Simulation summary

[MACE-MPA-0 (machine-learned potential)] CsCuBr3 in C2221: V/N = 34.5 Å^3/atom; vs expt.: volume = 30.98 Å³/atom (diffraction)
[PW91] wurtzite GaN in P63mc: V/N = 11.8 Å^3/atom; vs expt.: volume = 11.52 Å³/atom (diffraction)